Computed values

According to r²SCAN+rVV10, digallium trisulfide (Ga2S3) [Cmc2_1] (remark: without LO-TO splitting) has a highest Γ-point phonon frequency of 408 cm-1. When Ga2S3 (Cc) is measured, the highest zone-centre phonon is 407 cm⁻¹ (powder, Raman scattering).
At the DFT-r2SCAN level, TiMoRu2As2 [R3m] (remark: without LO-TO splitting) shows a highest Γ-point phonon frequency of 280 cm-1.
At the r²SCAN+rVV10 level, CaPb2Cl6 [Immm] (remark: without LO-TO splitting) shows a highest Γ-point phonon frequency of 217 cm-1.
According to DFT-r2SCAN, lanthanum magnesium titanate (La2MgTiO6) [P2_1/m] (remark: without LO-TO splitting) has a highest Γ-point phonon frequency of 722 cm-1. In experiments on La2MgTiO6 (P21/c), the highest zone-centre phonon is 722.2 cm⁻¹ (powder, Raman).
According to DFT-PBEsol, ErSc3O6 [Cc] (remark: without LO-TO splitting) has a highest Γ-point phonon frequency of 647 cm-1.
According to r²SCAN+rVV10, Zr(SCN)2S [C2/m] (remark: without LO-TO splitting) has a highest Γ-point phonon frequency of 2165 cm-1.
At the DFT-r2SCAN level, Pb4MgIn2O8 [P-1] (remark: without LO-TO splitting) shows a highest Γ-point phonon frequency of 592 cm-1.
According to DFT-r2SCAN, α-zinc pyrovanadate (remark: without LO-TO splitting) has a highest Γ-point phonon frequency of 980 cm-1.
According to r²SCAN+rVV10, Na3Pb2Cl7 [C2/m] (remark: without LO-TO splitting) has a highest Γ-point phonon frequency of 241 cm-1.
At the DFT-r2SCAN level, Ra2ScSbO6 [Fm-3m] (remark: without LO-TO splitting) shows a highest Γ-point phonon frequency of 701 cm-1.
According to DFT-r2SCAN, potassium tetrasilicate (K2Si4O9) [P-3] (remark: without LO-TO splitting) has a highest Γ-point phonon frequency of 1241 cm-1. In the lab, K2Si4O9 (P-1) shows a highest zone-centre phonon of 1154 cm⁻¹ (powder, micro-Raman).
At the DFT-r2SCAN level, sodium hexafluoroarsenate(V) (NaAsF6) [Fm-3m] (remark: without LO-TO splitting) shows a highest Γ-point phonon frequency of 694 cm-1.
At the DFT-PBEsol level, Nd2Ti3O9 [C2/m] (remark: without LO-TO splitting) shows a highest Γ-point phonon frequency of 929 cm-1.
At the DFT-PBEsol level, tellurium(IV) oxide (TeO2) [C2/c] (remark: without LO-TO splitting) shows a highest Γ-point phonon frequency of 657 cm-1. In the lab, TeO2 (alpha-TeO2 tetragonal, P41212) shows a highest zone-centre phonon of 784 cm⁻¹ (single crystal, polarized Raman).
At the r²SCAN+rVV10 level, molybdic anhydride (MoO3) [Pm] (remark: without LO-TO splitting) shows a highest Γ-point phonon frequency of 1070 cm-1. As measured, MoO3 (orthorhombic alpha, Pnma) has a highest zone-centre phonon of 996 cm⁻¹ (300 K, micro-Raman).
At the r²SCAN+rVV10 level, RbBr2 [I4/mmm] (remark: without LO-TO splitting) shows a highest Γ-point phonon frequency of 223 cm-1.
At the DFT-r2SCAN level, AgTiF5 [Immm] (remark: without LO-TO splitting) shows a highest Γ-point phonon frequency of 620 cm-1.
According to r²SCAN+rVV10, Rb3Au3P2 [R-3m] (remark: without LO-TO splitting) has a highest Γ-point phonon frequency of 336 cm-1.
At the DFT-r2SCAN level, divanadium pentoxide (V2O5) [Pna2_1] (remark: without LO-TO splitting) shows a highest Γ-point phonon frequency of 1046 cm-1. When V2O5 (Pmmn) is measured, the highest zone-centre phonon is 992 cm⁻¹ (Raman spectroscopy).
According to r²SCAN+rVV10, BiSBr [Pnma] (remark: without LO-TO splitting) has a highest Γ-point phonon frequency of 290 cm-1. Measurements on BiSBr (Pnma) find a highest zone-centre phonon of 286.7 cm⁻¹ (Raman spectroscopy).
According to r²SCAN+rVV10, LaBi2O4Cl [P4/mmm] (remark: without LO-TO splitting) has a highest Γ-point phonon frequency of 522 cm-1.
According to DFT-r2SCAN, LiRaCl3 [Pm-3m] (remark: without LO-TO splitting) has a highest Γ-point phonon frequency of 289 cm-1.
According to DFT-HSE06, elpasolite Rb2NaInF6 (remark: without LO-TO splitting) has a highest Γ-point phonon frequency of 507 cm-1.
According to DFT-r2SCAN, Sr2ZrO4 [Pbca] (remark: without LO-TO splitting) has a highest Γ-point phonon frequency of 781 cm-1.